Within TASK, a 2D slab of NiSe₂ (space group No. 164) (2 layers) is found to have a calculated band gap of 0.00 eV.
Within HSE03, the (110) surface of Nb₂O₇Sr₂ (space group No. 12) (5.6 Å film) is found to have an electron affinity of 2.14 eV.
Within HSE06, AsCrTi (space group No. 189) is found to have a density of states within about 0.4 eV of the Fermi level of 0.473 states/eV per atom.
Ba₂MnS₃ (space group No. 62) was studied in B3LYP (remark: not the ground state), where its calculated widest gap near the Fermi level equals 2.914 eV, its calculated gap between filled and empty levels equals 2.914 eV and its largest spin moment on one atom equals 4.340 μB. In experiments on it, the ordered moment is 3.38 μB (orthorhombic Pnma, single crystal, for Mn, 4 K, single-crystal neutron diffraction).